Computed values

GGA-PBE run on Al2InSb3 in P3m1, #156 finished: volume per atom = 32 Å³/atom
GGA-PBEsol run on ordered Mg0.25Cd0.25Zn0.5O in Pm, #6 finished: volume per atom = 13 Å³/atom
GGA-PBEsol run on ordered Zn0.5Hg0.5Se0.75Te0.25 in Pm, #6 finished: volume per atom = 27 Å³/atom
PW91 run on zinc-blende vanadium mononitride (remark: not the ground state) finished: volume per atom = 11 Å³/atom; vs measured: VN (Fm-3m): volume 8.82 Å³/atom (293 K, diffraction)
GGA-PBEsol run on monoclinic GaAlO3 in C2/m, +0.8% uniaxial strain along [100] finished: volume per atom = 10 Å³/atom
PET-MAD-S 1.6 (machine-learned potential) run on Ge2BiSb3Te8 in R3m finished: volume per atom = 30 Å³/atom
Tersoff (force field) run on GeSi13 in R3m, #160 finished: volume per atom = 20 Å³/atom
GGA-PBEsol run on Ga3N2Sb in I-4m2, #119 finished: volume per atom = 16 Å³/atom